With GW (G₀W₀@HSE06), we obtain for Sr2RuH6 (space group Fm-3m) a theoretical band gap E$_g$ of 4.2 eV.
Calculations on MgHfPtZn (space group F-43m) (-1.5% biaxial strain in the (001) plane) with rSCAN yield a DOS within ~0.2 eV of E$_F$ of 0.420 states/eV per atom and a mean Fermi velocity ⟨v$_F$⟩ of 4.500 10⁵ m/s.
With r²SCAN, we obtain for Pb$_2$Y (space group Cmcm, no. 63) (+0.75% (100) biaxial strain) a lowest zone-center optical phonon frequency (negative if imaginary) of 31.42 cm⁻¹.
With PET-OMAD-S (machine-learned potential), we obtain for AuAlSe2 (space group P42/m) a lowest zone-center optical phonon frequency (negative if imaginary) of 39.69 cm⁻¹.
Calculations on BAl3N3P (space group Amm2) with RPA@r2SCAN (remark: doubtful: it includes the strain energy of another functional's geometry) yield an E$_{form}$ of -1.1 eV/atom.
Calculations on GaAgGeS$_4$ (space group I-4, no. 82) with AM05 yield a mean atomic volume of 22 Å³/atom.
Calculations on AlV$_2$C MAX phase (space group P6$_3$/mmc, no. 194) (+4.5% [1-100] uniaxial strain, lateral dimensions fixed) with HSE06 (remark: without LO-TO splitting) yield a highest phonon wavenumber at q = 0 (without LO–TO splitting) of 708 cm⁻¹.
Calculations on MgRh2B2 (space group I4/mmm) (on the lattice of MgCo2B2) with PBEsol yield a DOS within ~0.2 eV of E$_F$ of 0.202 states/eV per atom, a Drude ħω_p (rms average over x, y and z) of 4.588 eV, an intraband plasma frequency ω$_p$ (E ∥ ab) of 5.051 eV, a ħω_p,c of 3.484 eV and a c-axis resistivity–mean free path product of 28.48 10⁻¹⁶ Ω m².
In experiments on MnSrGe (P4/nmm), the volume is 24.26 Å³/atom (diffraction). Calculations on MnSrGe (space group P4/nmm, no. 129) with PBEsol yield a mean atomic volume of 24 Å³/atom.
With PBEsol, we obtain for Ag$_3$SO$_4$F (space group P-43m, no. 215) (-3% [110] uniaxial strain, lateral dimensions fixed) (remark: without LO-TO splitting) a highest phonon wavenumber at q = 0 (without LO–TO splitting) of 1045 cm⁻¹.
Calculations on Ga$_3$AlGeAs$_2$Se (space group Cm, no. 8) with r²SCAN yield a theoretical band gap E$_g$ of 1.2 eV.
Calculations on In$_2$Ag$_2$Sb (space group P-3m1, no. 164) with HSE06 (remark: without LO-TO splitting) yield a highest phonon wavenumber at q = 0 (without LO–TO splitting) of 115 cm⁻¹.
With PET-OMat-S (machine-learned potential), we obtain for Zn$_5$Sc (space group F-43m, no. 216) (lattice parameters set to ScCu$_5$ values) a lowest zone-center optical phonon frequency (negative if imaginary) of 86.36 cm⁻¹.
Calculations on Ga$_3$InAs$_4$ (space group P-4m2, no. 115) with PBEsol yield a mean atomic volume of 24 Å³/atom.
Calculations on Rh$_3$Ca$_2$As (space group R-3m, no. 166) with SevenNet-l3i5 (machine-learned potential) yield a mean atomic volume of 18 Å³/atom.
Calculations on SiWCN (space group P3m1, no. 156) with PET-OMat-S (machine-learned potential) (remark: without LO-TO splitting) yield a highest phonon wavenumber at q = 0 (without LO–TO splitting) of 897 cm⁻¹.